ordered Hf₁.₅Zr₀.₅N (No. 38), under uniaxial strain of +2.4% in the [001] direction, other dimensions fixed; PET-MAD-S 1.6 (machine-learned potential); energy relative to the unstrained cell 8.695 meV/atom; uniaxial stress, positive in tension 7.127 GPa
ordered Ga₀.₄Al₀.₆P (No. 160); DFT-HSE06; calculated band gap 2.16 eV
La2MnAl8 (P4/mmm); MACE-MPA-0 (machine-learned potential) (remark: without LO-TO splitting); top optical phonon 304 cm⁻¹
MgGeN₂ (magnesium germanium nitride) (No. 156), uniaxial strain ∥ [0001]: +1.6%; PBE+D3; calculated smallest direct gap 0.162 eV [experiment: MgGeN2 (Pna21): band gap 4.28 eV (film, optical transmittance)]